DFT results

[MACE-MPA-0 (machine-learned potential)] rhombohedral Pb7 S1 Te6 (space group R-3m): volume = 34.2 A^3/atom
[r²SCAN] trigonal C1 Ge5 Nb1 Si5 (space group P3m1): ΔE_f = 0.36 eV atom⁻¹
[r²SCAN+D3(BJ)] orthorhombic C7H13Cl2N (space group P2_12_12_1), at 2 gigapascals: length of lattice vector a = 7.656 angstrom, unit-cell edge length b = 9.127 angstrom, unit-cell edge length c = 10.80 angstrom, ρ_calc = 1.602 g/cc, average nearest-neighbor distance = 1.152 angstrom, minimum first-shell coordination distance d_min of N = 1.059 angstrom [measured: C7H13Cl2N (P212121): a = 8.312, b = 9.493, c = 11.608 Å (293 K, diffraction, on the paper's own axes)]
[HSE] rhombohedral Mn1 O8 Rh3 (space group R-3m): net magnetic moment μ = 0.18 μ_B/atom